First-principles data

Formula; Symmetry; System; observed; Functional; Remark; Highest Γ-point phonon frequency [cm^-1]
Hf₂Cr₃Mn; R3̄m; -; -; HSE06; without LO-TO splitting; 352
alpha-nitrogen; Pa3̄; -; highest zone-centre phonon = 2328 cm⁻¹ (Raman); LDA; without LO-TO splitting; 2401
Pb3SnSeTe3; P4/mmm; +1% biaxial strain in the (001) plane; -; PET-OMat-S (machine-learned potential); without LO-TO splitting; 118
fluorite-type nickel disilicide; -; biaxially strained by +2.4% in the (111) plane; -; PBEsol; without LO-TO splitting; 332
Ni3CuSn2; P6/mmm; -; -; PBEsol; without LO-TO splitting; 282
Ba2ZrMnO6; Fm-3m; -; -; HSE06; "not the ground state; without LO-TO splitting"; 763
In₂As; P6₃/mmc; -; -; HSE06; without LO-TO splitting; 137
tantalum diselenide (TaSe₂); R3̄m; [11̄00]–[112̄0] shear strain: +3.38%; -; rev-vdW-DF2; without LO-TO splitting; 260
zinc selenide (ZnSe); R3m; biaxially strained by -2% in the (0001) plane; unstrained ZnSe (zinc blende, F-43m): highest zone-centre phonon = 205 cm⁻¹ (powder, 300 K, Raman scattering); PBEsol; without LO-TO splitting; 242
Sc3AlN4; Cmmm; -; -; PET-OMAD-S (machine-learned potential); without LO-TO splitting; 705
YTlSnI₆; P312; -; -; HSE06; without LO-TO splitting; 160
PtCu2Al; I-4m2; -; -; r2SCAN; without LO-TO splitting; 288